Computed values

calcium titanate in P4mm, using the PbTiO₃ cell parameters by DFT-PBEsol (remark: without LO-TO splitting) → top zone-centre optical mode 670 1/cm
Ru₃Si in Fm-3m by PET-OMat-S (machine-learned potential) (remark: without LO-TO splitting) → top zone-centre optical mode 229 1/cm
MoIrSi in F-43m, using the MoCoSi cell parameters by DFT-PBE (remark: without LO-TO splitting) → top zone-centre optical mode 385 1/cm
PbFI, sheet, +1.5% biaxial strain in its plane by DFT-PBE (remark: without LO-TO splitting) → top zone-centre optical mode 310 1/cm
4H-SiC in P63mc, +2.4% biaxial strain in the (0001) plane by DFT-PBE (remark: without LO-TO splitting) → top zone-centre optical mode 874 1/cm; vs observed: unstrained SiC (3-layer polytype, F-43m): highest zone-centre phonon 795 cm⁻¹ (Raman)
Al₂NP in R3m, uniaxially strained by -0.5% along [11-20] by PBE+D3(BJ) (remark: without LO-TO splitting) → top zone-centre optical mode 646 1/cm
Al3As2Sb in I-4m2 by PET-MAD-S 1.6 (machine-learned potential) (remark: without LO-TO splitting) → top zone-centre optical mode 368 1/cm
SiSn in R-3m, under biaxial strain of +1% in the (11-20) plane by GFN1-xTB (tight binding) (remark: without LO-TO splitting) → top zone-centre optical mode 469 1/cm
beta-lithium aluminide in Fd-3m by PBE+D3(BJ) (remark: without LO-TO splitting) → top zone-centre optical mode 388 1/cm
Sr₂RuHfO₆ in I4/m by MACE-MPA-0 (machine-learned potential) (remark: without LO-TO splitting) → top zone-centre optical mode 730 1/cm
Sn₂N₂S in P6₃/mmc by DFT-r2SCAN (remark: without LO-TO splitting) → top zone-centre optical mode 590 1/cm
TaNb₄N₅ in C2/m by PET-OMat-S (machine-learned potential) (remark: without LO-TO splitting) → top zone-centre optical mode 619 1/cm
Cd2SSe in P4/mmm, +0.8% uniaxial strain along [001] by PBEsol+D3 (remark: without LO-TO splitting) → top zone-centre optical mode 216 1/cm
ZnSnO3 in R3m, +1.2% biaxial strain in the (0001) plane by DFT (LDA) (remark: without LO-TO splitting) → top zone-centre optical mode 583 1/cm
2H-silver, uniaxially strained by +1% along [0001] by PET-OMAD-S (machine-learned potential) (remark: without LO-TO splitting) → top zone-centre optical mode 168 1/cm
Zr2GeO6 in Immm by SevenNet-l3i5 (machine-learned potential) (remark: without LO-TO splitting) → top zone-centre optical mode 643 1/cm
PbSnNSb in P3m1 by PET-OMat-S (machine-learned potential) (remark: without LO-TO splitting) → top zone-centre optical mode 431 1/cm
rock-salt ScN in Fm-3m by DFT-PBEsol (remark: without LO-TO splitting) → top zone-centre optical mode 307 1/cm; vs observed: ScN (Fm-3m): highest zone-centre phonon 340.7 cm⁻¹ (film, spectroscopic ellipsometry)
alpha-lithium nitride, biaxially strained by +2% in the (0001) plane, cell otherwise fixed by DFT-r2SCAN (remark: without LO-TO splitting) → top zone-centre optical mode 683 1/cm
CaVCrO4 in Imma by PET-OMat-S (machine-learned potential) (remark: without LO-TO splitting) → top zone-centre optical mode 640 1/cm
LiInSnSb₂ in P-4m2 by WC (remark: without LO-TO splitting) → top zone-centre optical mode 254 1/cm
hexagonal chromium disilicide, uniaxially strained by -1.2% along [0001] by DFT-PBEsol (remark: without LO-TO splitting) → top zone-centre optical mode 493 1/cm; vs observed: unstrained CrSi2 (P6422): highest zone-centre phonon 456 cm⁻¹ (single crystal, 295 K, circularly polarised Raman)
Co₃PtSi₈ in C2/m by PET-OMat-S (machine-learned potential) (remark: without LO-TO splitting) → top zone-centre optical mode 389 1/cm
FeCoPd in Imm2 by EAM (force field) (remark: without LO-TO splitting) → top zone-centre optical mode 240 1/cm
Al₈As₇P in Pmm2 by GFN1-xTB (tight binding) (remark: without LO-TO splitting) → top zone-centre optical mode 407 1/cm
Al₄PAs₂Sb in Pmm2 by DFT-r2SCAN (remark: without LO-TO splitting) → top zone-centre optical mode 419 1/cm
zinc blende tantalum carbide, [001]–[110] shear strain: +4.5% by PET-MAD-S 1.6 (machine-learned potential) (remark: without LO-TO splitting) → top zone-centre optical mode 646 1/cm
Pb2HfTiO6 in P4/mmm by SevenNet-l3i5 (machine-learned potential) (remark: without LO-TO splitting) → top zone-centre optical mode 722 1/cm
B2 CoGa by WC (remark: without LO-TO splitting) → top zone-centre optical mode 239 1/cm
gadolinium oxybromide in P4/nmm, under biaxial strain of -2% in the (001) plane by PBE+D3(BJ) (remark: without LO-TO splitting) → top zone-centre optical mode 525 1/cm
Al₂SeS, ultrathin sheet, isotropic in-plane strain of +2% by DFT-PBE (remark: without LO-TO splitting) → top zone-centre optical mode 455 1/cm
BaAg2Se2 in I4/mmm, -2% biaxial strain in the (001) plane by SevenNet-0 (machine-learned potential) (remark: without LO-TO splitting) → top zone-centre optical mode 153 1/cm